| Crystal | Space group | lab value | Functional | Volume per atom [Å³/atom] |
|---|---|---|---|---|
| tetragonal W3NbTi2O7 | P4mm, No. 99 | - | r2SCAN | 11.1 |
| LuIr2Be2 | I4/mmm | - | PBEsol | 14.3 |
| 2H-NbLiS2 | - | volume 15.49 Å³/atom (diffraction) | r2SCAN+D4 | 15.7 |
| tetragonal MoScGe | P4/nmm, No. 129 | - | PBEsol | 17.2 |
| tetragonal ZrYSb | I4/mmm, No. 139 | - | r2SCAN | 25.4 |
| trigonal Cu2YLiP2 | P-3m1, No. 164 | - | r2SCAN | 14.9 |
| Dy2OSe2 | Pnma | - | r2SCAN | 21.8 |
| rhombohedral Hf2BCl2 | R-3m, No. 166 | - | r2SCAN+rVV10 | 18.5 |
| hexagonal CaBC7 | P-6m2, No. 187 | - | PBEsol | 10.8 |
| triclinic HgMgAsO4 | P-1, No. 2 | - | r2SCAN+rVV10 | 14.0 |
| trigonal Pb2BaAs2 | P-3m1, No. 164 | - | r2SCAN+rVV10 | 32.6 |
| trigonal ThCs2Br6 | P-3m1, No. 164 | - | r2SCAN+rVV10 | 37.6 |
| monoclinic Tl2SeO3 | Cc, No. 9 | - | optB86b-vdW | 20.4 |
| rhombohedral SrTl2Sb2Se5 | R3m, No. 160 | - | r2SCAN | 29.9 |
| trigonal CaI2 | P-3m1, No. 164 | - | HSE06+D3 | 38.1 |
| rhombohedral NaN3 | - | - | r2SCAN | 14.3 |
| trigonal Ba2NaNH2 | P-3m1, No. 164 | - | r2SCAN+rVV10 | 21.1 |
| Li2CdGeTe4 | I-42m | - | r2SCAN+rVV10 | 30.5 |
| Ba3PbCl8 | I4/mmm | - | r2SCAN+rVV10 | 31.2 |
| monoclinic NbLi3O4 | C2/m, No. 12 | NbLi3O4 (I23): volume 9.36 Å³/atom (diffraction) | r2SCAN+rVV10 | 10.6 |
| rhombohedral AlPdLi3 | R-3m, No. 166 | - | r2SCAN | 14.8 |
| rhombohedral TaS2 | R-3m, No. 166 | TaS2 (Fmm2): volume 35.06 Å³/atom (diffraction) | optB86b-vdW | 19.7 |
| BiXeI3 | R3m | - | r2SCAN+rVV10 | 47.1 |
| hexagonal YH3 | P63/mmc, No. 194 | YH3 (P-3c1): volume 9.57 Å³/atom (diffraction) | r2SCAN | 9.6 |
| CsSnCl3 | R3m | CsSnCl3 (Pm-3m): volume 33.35 Å³/atom (diffraction) | r2SCAN+rVV10 | 34.0 |
| tetragonal Ga4In5Cs3 | I-4m2, No. 119 | - | r2SCAN | 31.3 |
| orthorhombic TiNd2O3S2 | Immm, No. 71 | - | r2SCAN | 16.6 |
| cubic KRbSe | F-43m, No. 216 | - | r2SCAN+rVV10 | 39.8 |
| tetragonal Fe4YLaB4 | P4/mmm, No. 123 | - | PBE | 13.0 |
| monoclinic ReW2Rb5O12 | P21/m, No. 11 | - | r2SCAN | 22.6 |
| PdAg2Au | P4/mmm | - | PBE | 17.1 |
| tetragonal GaYb2Si2 | P4/mbm, No. 127 | - | r2SCAN | 20.0 |